formula; symmetry; system; theory; remark; theoretical smallest direct gap [eV]; experimental value
monoclinic SnSSe; Cm; -1% uniaxial strain along [010]; r2SCAN+rVV10; -; 1.033; -
trigonal Cd7ZnS8; P3m1; +0.8% biaxial strain in the (11-20) plane; PW91; -; 1.187; -
trigonal Mg2STe; P3m1; -; PBE+D3; -; 1.542; -
CdZnS2; P-4m2; -; PBE+D3; -; 1.400; -
tetragonal Ba2ZrPbO6; P4/mmm; +2% uniaxial strain along [001], other dimensions held; GGA-PBE; doubtful: the gap is so narrow that the bands may be crossed or inverted; 0.498; -
orthorhombic NaH2N; -; +4.5% uniaxial strain along [001], other dimensions held; HSE06@PBE; -; 3.281; -
3C-SiC; F-43m; -; r²SCAN; -; 5.061; smallest direct gap = 6.0 eV (cubic, 300 K)
tetragonal GeSiO4; P-421m; on the lattice of SnSiO4; HSE06@PBE; -; 2.507; -
cubic Ba2ZrTiO6; Fm-3m; -; TPSS; -; 2.577; -
orthorhombic Cd2HgS3; Imm2; -2.25% biaxial strain in the (001) plane, other dimensions held; HSE06@PBE; -; 1.529; -
hexagonal HgZnS2; P63mc; +2.4% uniaxial strain along [11-20], other dimensions held; r²SCAN; -; 0.728; -
tetragonal indium vanadate; I41/a; -; HSE; -; 3.233; -
cubic Ga3BAs4; P-43m; -; PBE0; -; 1.993; -
Sn2GeSi5; Cm; -; DFT-LDA; doubtful: the gap is so narrow that the bands may be crossed or inverted; 0.103; -
LiAgF2; Cm; -; GGA-PBE; -; 1.220; -
rocksalt sodium chloride; Fm-3m; +1.5% uniaxial strain along [111]; PBE+D3; -; 5.015; unstrained NaCl (Fm-3m): band gap = 8.5 eV
monoclinic Sn2OF2; C2/m; -2.25% uniaxial strain along [001]; HSE06@PBE; -; 3.333; -
ScNbN2O; Cmmm; +2% uniaxial strain along [010]; GW (G₀W₀@PBE); -; 2.676; -
cubic potassium niobate; -; +2.4% uniaxial strain along [111]; DFT-LDA; -; 2.040; -
tetragonal PbHgS2; P-4m2; -; HSE; -; 1.678; -
Cd2HgF6; Immm; +2% biaxial strain in the (100) plane, other dimensions held; DFT-LDA; -; 1.652; -
rhombohedral LuAP; R32; -; HSE06@PBE; -; 6.697; -
trigonal Zn2SSe; P3m1; +3% biaxial strain in the (0001) plane, other dimensions held; HSE06@PBE; -; 2.203; -
trigonal GaAlSb2; P3m1; -; GGA-PBE; -; 0.239; -
orthorhombic tantalum pentoxide; Pmmn; -; PBE0@PBE; -; 5.353; Ta2O5 (Amm2): band gap = 4.0 eV (powder, diffuse reflectance)
orthorhombic Si2CN4; Aea2; +2.4% biaxial strain in the (001) plane; HSE06@PBE; -; 5.773; -
rocksalt strontium selenide; -; at 1 GPa; GW (G₀W₀@PBE); -; 4.150; SrSe (Fm-3m) at ambient pressure: smallest direct gap = 4.47 eV (single crystal, optical spectra)
Y4S5O; Cm; on the lattice of La4S5O; HSE06@PBE; -; 3.358; -
monoclinic In2GaP3; Cm; on the lattice of In2GaAs3; GGA-PBE; -; 0.172; -
monoclinic PbCd5S3Se3; Cm; +0.75% shear strain between [100] and [010]; r²SCAN; -; 1.707; -
rhombohedral SiGe; R-3m; +1.5% uniaxial strain along [0001]; HSE06@PBE; -; 1.689; -
GeBi2Sb2Te7; P3m1; -; HSE06@PBE; doubtful: the step to a band edge, which was taken from another method's bands, may not hold here; 0.476; -